Computed values

DFT (r2SCAN) run on CaFeOSe in Pnma finished: calculated VBM–CBM gap = 1.35 eV [measured: band gap = 1.83 eV (orthorhombic layered, corner-shared FeSe2O2 tetrahedra, single crystal, 300 K, single-crystal optical absorption)]